| crystal | space group | case | theory | remark | result | lab value |
|---|---|---|---|---|---|---|
| Ge2VSbTe5 | P3m1 | - | r2SCAN | - | DOS near EF (about ±0.2 eV) 0.391 states/eV per atom; spin polarisation in the vicinity of the Fermi level 83.84 %; maximum site-projected spin moment 2.216 Bohr magnetons | - |
| Sc3GaAlN5 | I4mm | +1.5% biaxial strain in the (001) plane | r2SCAN | - | cell length a 3.158 angstrom; lattice parameter c 21.61 angstrom; calculated density 4.648 g/cm^3; mean nearest-neighbor separation 2.104 angstrom; minimum distance from Al to its nearest neighbors 2.052 angstrom; maximum distance from Al to its first-shell neighbors 2.233 angstrom | - |
| B2NP | R3m | - | PBE | - | calculated minimum direct band gap 1.379 eV | - |
| Zr2PtNiSi4 | Pm | in the Ti2PtNiSi4 lattice | LDA | - | calculated bandgap 0.00 eV | - |
| Zn4GeSiO8 | P3m1 | - | rigid-ion Morse (force field) | - | minimum optical phonon frequency ω_min at the Γ point (imaginary modes negative) 48.56 1/cm | - |
| NaMgAs | P4/nmm | at a pressure of 2 GPa | PBEsol | - | minimum optical phonon frequency ω_min at the Γ point (imaginary modes negative) 100.3 1/cm | - |
| TaNbO5 | Pmn21 | +2.4% biaxial strain in the (001) plane | PBE | - | calculated bandgap 2.38 eV | - |
| wurtzite CdTe | - | biaxially strained by +0.5% in the (0001) plane | Stillinger-Weber (force field) | without LO-TO splitting | highest optical phonon frequency at Γ 203 1/cm | unstrained CdTe (F-43m): highest zone-centre phonon = 141 cm⁻¹ (Raman scattering) |
| CaSrTi2O6 | Amm2 | biaxially strained by -2% in the (001) plane | PET-OMat-S (machine-learned potential) | - | atomic volume 11.9 A^3/atom | - |
| CuCdC2O6 | R-3 | - | PBE | - | net magnetic moment μ 0.10 μ_B/atom | - |
| TlYTe2 | I4/mcm | - | LDA | - | minimum optical phonon frequency ω_min at the Γ point (imaginary modes negative) 24.32 1/cm | - |
| orthorhombic BaTiO3 | - | biaxially strained by +1% in the (100) plane | PBEsol | - | total energy per atom referenced to zero strain 1.114 meV per atom; average in-plane normal stress (+ tensile, − compressive) 1.583 GPa | - |
| TiC | P63mc | - | PBEsol | doubtful: the gap is so narrow that the bands may be crossed or inverted | calculated minimum direct band gap 0.336 eV | - |
| TiGeO4 | Pmmm | -1% uniaxial deformation along [100] | GLLB-SC | - | me* 0.55 mₑ | - |
| CdI2-type HfSe2 | - | ε_biax = -4.5% in the (0001) plane, all other strains zero | optB86b-vdW | - | calculated bandgap 0.00 eV | unstrained HfSe2 (P-3m1): band gap = 1.0 eV (295 K, scanning tunnelling spectroscopy) |
| In3GaTe2Se2 | P3m1 | +1% uniaxial deformation along [1-100] | r2SCAN+D3(BJ) | - | average transverse strain -0.254 % | - |
| Ti3Te4 | C2/m | biaxially strained by +1% in the (001) plane | PBE | - | cell length a 14.55 angstrom; unit-cell edge length b 3.848 angstrom; lattice parameter c 7.058 angstrom; calculated density 6.312 g/cm^3; mean nearest-neighbor separation 2.767 angstrom; minimum distance from Ti to its nearest neighbors 2.723 angstrom | - |
| ZrTiNbN3 | I4mm | biaxially strained by -0.5% in the (001) plane | LDA | - | DOS near EF (about ±0.2 eV) 0.428 states/eV per atom | - |
| Hf3As2S3 | P-62m | - | PET-OMAD-S (machine-learned potential) | without LO-TO splitting | highest optical phonon frequency at Γ 395 1/cm | - |
| Zr4Co7Ge6 | Im-3m | biaxially strained by +3.6% in the (111) plane | SevenNet-0 (machine-learned potential) | - | total energy per atom referenced to zero strain 24.83 meV per atom; average in-plane normal stress (+ tensile, − compressive) 7.180 GPa | - |
| Al2PAs | P-4m2 | +5.4% shear strain between [100] and [001] | PET-MAD-S 1.6 (machine-learned potential) | - | minimum optical phonon frequency ω_min at the Γ point (imaginary modes negative) 129.4 1/cm | - |
| Ni5CuSn6 | P-3m1 | - | PET-OMat-S (machine-learned potential) | - | minimum optical phonon frequency ω_min at the Γ point (imaginary modes negative) 54.82 1/cm | - |
| Na3LiZn2S4 | Imm2 | - | r2SCAN | - | cell length a 3.898 angstrom; unit-cell edge length b 8.513 angstrom; lattice parameter c 11.84 angstrom; calculated density 2.832 g/cm^3; mean nearest-neighbor separation 2.472 angstrom; minimum distance from Li to its nearest neighbors 2.310 angstrom | - |
| Pt5Co4Pd | P4/m | - | LDA | - | net magnetic moment μ 0.90 μ_B/atom | - |